Calculated properties

When NbIrZn (P$\bar{6}$m2, #187) is calculated with PET-MAD-S 1.6 (machine-learned potential), the cell volume per atom is 15.2 Å3/atom. We ran SCAN+rVV10 on 1T-hafnium diselenide (at 3 GPa) and found that its cell volume per atom is 23.3 Å3/atom. When monoclinic WO3 (P21/c) is calculated with B3LYP, the cell volume per atom is 14.2 Å3/atom. Measurements on it find a volume of 13.24 Å³/atom (diffraction). We ran rMS-RPBEl on HfSi5C6 (R3) (+3% biaxial strain in the (0001) plane) and found that its cell volume per atom is 11.8 Å3/atom. We ran r²SCAN on Pd$_5$Sn$_7$ (I4mm, #107) (-4.5% [100] uniaxial strain) and found that its cell volume per atom is 20.9 Å3/atom. We ran r²SCAN on Hg4CdS3Se2 (I4mm) and found that its cell volume per atom is 22.0 Å3/atom. When Ta2WTi (Fm-3m) is calculated with r²SCAN, the cell volume per atom is 17.1 Å3/atom. We ran r²SCAN on ZrMoSi$_4$C$_6$ (Pmm2, #25) and found that its cell volume per atom is 11.7 Å3/atom. We ran GFN1-xTB (tight binding) on Al$_4$P$_2$AsSb (P3m1, #156) and found that its cell volume per atom is 22.2 Å3/atom. When Cs$_2$ZnI$_3$Cl (Immm, #71) is calculated with r2SCAN+D4, the cell volume per atom is 40.3 Å3/atom. We ran optPBE-vdW on PH$_2$F$_3$ (Cmcm, #63) and found that its cell volume per atom is 11.5 Å3/atom. We ran BEEF-vdW on KNbS$_2$ (P6$_3$/mmc, #194) and found that its cell volume per atom is 20.6 Å3/atom. As measured, KNbS2 (P63/mmc) has a volume of 19.65 Å³/atom (diffraction). When In$_2$ZnHfN$_4$ (Pm, #6) is calculated with r²SCAN, the cell volume per atom is 14.6 Å3/atom. We ran GGA-PBEsol on ScY$_3$Ag$_2$ (P4/mmm, #123) and found that its cell volume per atom is 24.5 Å3/atom. We ran GGA-PBEsol on Ca$_2$MoO$_5$ (C2, #5) (at 6 GPa) and found that its cell volume per atom is 13.8 Å3/atom. We ran LDA on nickel monosilicide (NiSi) (Immm, #71) and found that its cell volume per atom is 11.9 Å3/atom. In experiments on NiSi (Pnma), the volume is 12.15 Å³/atom (diffraction). When Zn$_5$S$_4$Te (R3m, #160) is calculated with HSE, the cell volume per atom is 21.6 Å3/atom. We ran MS-B86bl on CaMg$_2$Se$_3$ (Immm, #71) and found that its cell volume per atom is 23.1 Å3/atom. When GaAl$_4$N$_5$ (Imm2, #44) (+1% [100] uniaxial strain) is calculated with SG4, the cell volume per atom is 10.6 Å3/atom. When BeCd$_3$S$_4$ (I$\bar{4}$2m, #121) is calculated with r²SCAN, the cell volume per atom is 22.1 Å3/atom. When CdSnSiO$_5$ (C2/c, #15) (at 8 GPa) is calculated with optB88-vdW, the cell volume per atom is 11.8 Å3/atom. We ran r²SCAN on Hf$_2$N$_2$O (I4/mmm, #139) and found that its cell volume per atom is 17.3 Å3/atom. When Mo$_2$IrSi$_3$ (P4/mmm, #123) is calculated with BEEF-vdW, the cell volume per atom is 13.8 Å3/atom. When ordered In0.25Ga0.25Al0.5P (Amm2) (ε_biax = -0.5% in the (001) plane) is calculated with GFN1-xTB (tight binding), the cell volume per atom is 22.6 Å3/atom. When La3AuGa2 (P4/mmm) is calculated with GGA-PBEsol, the cell volume per atom is 25.5 Å3/atom. We ran MACE-MPA-0 (machine-learned potential) on Mg$_6$Hf$_2$ZrIn$_3$ (C2/m, #12) (at 2 GPa) and found that its cell volume per atom is 20.9 Å3/atom. When Ga$_5$N$_2$PAs$_2$ (R3m, #160) is calculated with GGA-PBEsol, the cell volume per atom is 17.3 Å3/atom. We ran HSE on Y$_4$RuCu$_3$ (P4/mmm, #123) and found that its cell volume per atom is 20.9 Å3/atom. We ran HSE12s on Ga4AlN4P (R3m) and found that its cell volume per atom is 12.6 Å3/atom. When Ta2W4Mo (R-3m) is calculated with PET-OMat-S (machine-learned potential), the cell volume per atom is 16.6 Å3/atom. We ran r²SCAN on Al3BNP3 (Cm) (at 6 GPa) and found that its cell volume per atom is 14.9 Å3/atom. When La$_2$InGe (Amm2, #38) is calculated with AM05, the cell volume per atom is 28.8 Å3/atom.